Computed values

LiVCoAl (#216) (biaxially strained by +1.2% in the (001) plane) was studied in vdW-DF-cx, where its V/N equals 11.9 A^3/atom.

WRuNi2 (#123) was studied in r2SCAN, where its V/N equals 12.5 A^3/atom.

Within HSE06, In5Al3Sb8 (Cm) is found to have a V/N of 32.8 A^3/atom.

Cd2Zn2S3Se (R3m) was studied in PBEsol, where its V/N equals 22.7 A^3/atom.

Mn2FeRu (#25) (at 4 GPa) was studied in PET-OMat-S (machine-learned potential), where its V/N equals 11.1 A^3/atom.

Within PBEsol, TaNbAl6 (#123) is found to have a V/N of 16.5 A^3/atom.

Within HSE06, HgIn2PbCl4 (#12) is found to have a V/N of 32.3 A^3/atom.

TiSTe (#164) (biaxially strained by -4.5% in the (0001) plane) was studied in r2SCAN+rVV10, where its V/N equals 21.4 A^3/atom.

Within HSE06, Cs2MgPbSe4 (#121) is found to have a V/N of 34.5 A^3/atom.

In experiments on AgSnF6 (P-1), the volume is 14.73 Å³/atom (diffraction). Within HSE06, AgSnF6 (#2) is found to have a V/N of 16.9 A^3/atom.

MgZn4SSe4 (#119) (ε_[001] = +2%, uniaxial) was studied in PBEsol, where its V/N equals 22.5 A^3/atom.

Within LDA, ZnBiCl (#63) is found to have a V/N of 26.7 A^3/atom.

Experimentally, Sr2Bi3 (Pnna) has a volume of 35.03 Å³/atom (diffraction). Sr2Bi3 (#12) was studied in PBEsol, where its V/N equals 34.4 A^3/atom.

Within HSE06, TaCo2Al (Fm-3m) is found to have a V/N of 13.1 A^3/atom.

Within M06-SX, dihafnium silicide (#140) (ε_[110] = +2%, uniaxial) is found to have a V/N of 18.7 A^3/atom.

Al3PAs2 (#156) was studied in r2SCAN, where its V/N equals 22.0 A^3/atom.

Experimentally, MgZn2 (P63/mmc) has a volume of 16.23 Å³/atom (diffraction). Within MS0, C15 MgZn2 (Fd-3m) is found to have a V/N of 16.0 A^3/atom.

Cs2CaTeS (Ima2) was studied in r2SCAN, where its V/N equals 44.4 A^3/atom.

In3GaS6 (#146) was studied in PBE0, where its V/N equals 21.0 A^3/atom.

CsZnSbBr6 (P312) was studied in r2SCAN+D3(BJ), where its V/N equals 38.2 A^3/atom.

Within r2SCAN, KSbS2 (#15) is found to have a V/N of 29.8 A^3/atom.

Ge3Sn5 (#215) was studied in PBEsol, where its V/N equals 30.1 A^3/atom.

CoNi3Si8 (#65) was studied in HSE06, where its V/N equals 12.7 A^3/atom.

SrIn5 (#191) was studied in r2SCAN, where its V/N equals 27.7 A^3/atom.